DFT results

When IrSn2 [I4/mcm] is calculated with r2SCAN+rVV10, the cell volume per atom is 20 Å³ per atom. Experiment gives IrSn2 (Fm-3m) a volume of 21.22 Å³/atom (diffraction).

We ran HSE on strontium zincate [R-3m] (biaxially strained by -1.2% in the (0001) plane) and found that its cell volume per atom is 19 Å³ per atom. In experiments on unstrained SrZnO2 (Pnma), the volume is 13.90 Å³/atom (diffraction).

When Sn3S2Se4 [P-3m1] is calculated with r2SCAN+rVV10 (remark: without LO-TO splitting), the highest phonon wavenumber at q = 0 (without LO–TO splitting) is 333 cm^-1.

We ran TM on moganite (SiO2) [C2/c] (+1.5% biaxial strain in the (100) plane) and found that its strain energy per atom is 0.706 meV/atom and its mean in-plane stress (negative in compression) is 0.994 GPa.

When niobium gallium carbide [R3m] is calculated with r²SCAN, the crystal density is 7.709 g/cm³, the mean distance to the closest neighbouring atom is 2.343 angstrom, the unit cell dimension a is 3.115 angstrom and the mean distance between the niobium site and the 3 closest atoms is 2.185 angstrom. Measurements on Nb2GaC (P63/mmc) find a density of 7.73 g/cm³.

We ran GGA-PBEsol on Sc2S2Te [P-3m1] and found that its CBM effective mass is 0.81 m₀.

When K3BiSe4 [C2/m] (cell parameters taken from Ag3BiSe4) is calculated with SevenNet-0 (machine-learned potential), the frequency of the lowest Γ-point optical mode (negative values denote imaginary frequencies) is -53.19 cm^-1.

We ran HSE on 9R-barium ruthenium trioxide [R-3m] (uniaxial [11-20] strain of -2.4%) (remark: doubtful: the average over energy may be far from the value at the Fermi level itself, and can even change the other way) and found that its DOS near EF (about ±0.4 eV) is 0.355 states/eV per atom.

When h-MgO [P63/mmc] (-0.75% biaxial strain in the (11-20) plane) is calculated with GGA-PBEsol, the strain energy per atom is 0.738 meV/atom and the mean in-plane stress (negative in compression) is -1.391 GPa.

When Ba2Ag2S2Se [C2/m] (+3% biaxial strain in the (001) plane, other dimensions held) is calculated with HSE, the mean distance to the closest neighbouring atom is 2.773 angstrom, the distance from barium to the closest atom in its first coordination shell is 3.155 angstrom and the maximum distance from Ba to its first-shell neighbors is 3.667 angstrom.

When In2Al2NSb3 [P-4m2] is calculated with PET-OMAD-S (machine-learned potential), the elastic constant C44 is 31.74 GPa, the Poisson's ratio νH in the Hill approximation is 0.313, the empirical-model Hv is 3.867 GPa, the polycrystalline P-wave velocity is 4.229 km/s, the aggregate shear-wave velocity VS is 2.206 km/s and the Debye temperature from elastic constants is 247.6 K.

When Sr2SbBr [I4_1/amd] is calculated with GGA-PBEsol (remark: doubtful), the static εr is 15.

We ran PET-MAD-S 1.6 (machine-learned potential) on PbGe3Si [Imm2] (+3% [010] uniaxial strain, lateral dimensions fixed) and found that its strain energy per atom is 7.116 meV/atom and its uniaxial stress σ (positive in tension) is 2.904 GPa.

When GaAlB2N4 [R3m] (biaxially strained by -0.5% in the (0001) plane) is calculated with PET-OMAD-S (machine-learned potential), the strain energy per atom is 0.729 meV/atom and the mean in-plane stress (negative in compression) is -2.837 GPa.

When Hf3ZnAl3Si2 [P-62m] is calculated with DFT-LDA, the formation energy from the elements is -0.5 eV atom⁻¹.

We ran DFT-LDA on Ca4NPTe [Cmcm] and found that its cell volume per atom is 23 Å³ per atom.

When LaSc5O9 [Cm] (uniaxial [010] strain of -1.6%) is calculated with GGA-PBEsol, the frequency of the lowest Γ-point optical mode (negative values denote imaginary frequencies) is 97.96 cm^-1, the average ε∞ is 5.067 and the mean long-wavelength refractive index is 2.251.

We ran rVV10 on HfZr2S2Se4 [P3m1] (+1.5% biaxial strain in the (0001) plane) (remark: without LO-TO splitting) and found that its highest phonon wavenumber at q = 0 (without LO–TO splitting) is 293 cm^-1.

When TaMo2WN4 [Amm2] is calculated with HSE, the calculated electronic band gap is 0.0 eV.

When SnPbGe2Si8 [P1] is calculated with r²SCAN, the unit cell dimension a is 6.945 angstrom, the length of lattice vector b is 6.956 angstrom, the cell length c is 6.973 angstrom, the crystal density is 4.200 g/cm³, the mean distance to the closest neighbouring atom is 2.400 angstrom and the mean separation ⟨d⟩ between germanium and its 4 closest neighbors is 2.483 angstrom.

When Sr3PbTe4 [Pmmm] is calculated with GGA-PBEsol (remark: doubtful), the orientationally averaged effective hole mass (harmonic average) is 0.200 m₀.

When Hf2NiGa [P4/mmm] is calculated with GGA-PBEsol (remark: doubtful: two programs disagree under PBEsol), the c-axis resistivity scaling figure of merit (ρ0λ) is 11.70 10⁻¹⁶ Ω m².

When Mg4ZnCdS6 [C2/m] (under 5 GPa pressure) is calculated with r²SCAN, the maximum distance from Zn to its first-shell neighbors is 2.542 angstrom and the volume change is -5.273 %.

We ran LDA (VWN) on TiZrSn2Sb2 [P4mm] and found that its DOS near EF (about ±0.2 eV) is 0.499 states/eV per atom.

When Ti2InAlC [P4/mmm] is calculated with PET-OMAD-S (machine-learned potential), the cell volume per atom is 14 Å³ per atom.

When FeSi [P6/mmm] (on the lattice of FeGe) is calculated with GGA-PBEsol (remark: without LO-TO splitting), the highest phonon wavenumber at q = 0 (without LO–TO splitting) is 378 cm^-1. As measured, unstrained FeSi (cubic B20, P213) has a highest zone-centre phonon of 454 cm⁻¹ (single crystal, 4 K, far-infrared reflectivity).

We ran SCAN on BaCaZnP2 [Cmc2_1] (remark: doubtful: it includes the strain energy of another functional's geometry) and found that its formation energy from the elements is -1.1 eV atom⁻¹.

We ran MACE-MPA-0 (machine-learned potential) on MoNb4CN4 [P3m1] (remark: without LO-TO splitting) and found that its highest phonon wavenumber at q = 0 (without LO–TO splitting) is 573 cm^-1.

We ran HSE on Pb4GeSn3 [P-43m] (remark: without LO-TO splitting) and found that its highest phonon wavenumber at q = 0 (without LO–TO splitting) is 173 cm^-1.

We ran GGA-PBEsol on Ti2Ir2NiCuAl2 [P-4m2] and found that its cell volume per atom is 14 Å³ per atom.

We ran r²SCAN on V2CrW3Pt6 [C2/m] (remark: not the ground state) and found that its net magnetization is 0.3 μB/atom.

When L1₁-ordered PtCu is calculated with N12, the cell volume per atom is 14 Å³ per atom.